Simulation summary

At the DFT-PBEsol level, O5TiW (#38) shows a volumetric mass density of 5.715 g/cc, a mean distance to the closest neighbouring atom of 1.884 Å, an a-axis lattice constant of 3.761 Å, a unit-cell parameter b of 3.801 Å, a unit-cell parameter c of 12.67 Å and an average Ti-site bond length (5 nearest neighbors) of 1.933 Å.
At the DFT-PBEsol level, matlockite-type SrFCl (P4/nmm) (+2.4% biaxial strain in the (001) plane) (remark: without LO-TO splitting) shows a highest phonon wavenumber at q = 0 (without LO–TO splitting) of 301 cm⁻¹.
At the DFT-r2SCAN level, GaLi2 (#63) (biaxially strained by +0.5% in the (010) plane) shows an a-axis lattice constant of 4.528 Å, a unit-cell parameter c of 4.331 Å, a volumetric mass density of 3.044 g/cc, a maximum first-shell Li–neighbour separation r_max of 3.263 Å and a strain perpendicular to the (010) plane of -0.391 %. In experiments on GaLi2 (Cmcm), a = 4.562, b = 9.542, c = 4.364 Å (diffraction, on the paper's own axes).
At the MACE-MPA-0 (machine-learned potential) level, ordered Ge0.5Si0.5O2 (#150) (ordered P321 structure with 25% unlike-atom pairs) shows an average volume per atom of 17.4 Å3/atom.
At the PBE0@PBE level, ordered Sn0.125Ge0.875Se (#8) (biaxially strained by +0.8% in the (001) plane) shows a computed electronic band gap of 2.21 eV.
At the EAM (force field) level, FeCo7 (P4/mmm) (+3.38% shear strain between [110] and [001]) shows a strain energy of 3.953 meV atom⁻¹ and a τ_shear of 3.382 GPa.
At the r²SCANh level, Al2SeS (R3m) shows a computed lowest direct bandgap of 3.409 eV.
According to DFT-PBE, Hf2O8TiZr (#8) (-1.5% [001] uniaxial strain) (remark: doubtful) has a reciprocal of the direction-averaged inverse hole effective mass of 3.648 m_0.
According to DFT (LDA), HfN6Nb2Ti3 (#123) has a mean density of states in a window of roughly ±0.4 eV centred on E_F of 0.430 states/eV per atom.
According to WC, a nanosheet of MoS2Se2Ta (remark: doubtful) has a mean density of states in a window of roughly ±0.2 eV centred on E_F of 0.433 states/eV per atom.
According to DFT-PBEsol, CGeSiSn (#31) has an a-axis lattice constant of 3.104 Å, a unit-cell parameter b of 8.644 Å, a unit-cell parameter c of 5.011 Å, a volumetric mass density of 5.718 g/cc and a mean distance to the closest neighbouring atom of 2.139 Å.
According to DFT-HSE06, CdHgSeTe (#160) has a computed lowest direct bandgap of 0.416 eV.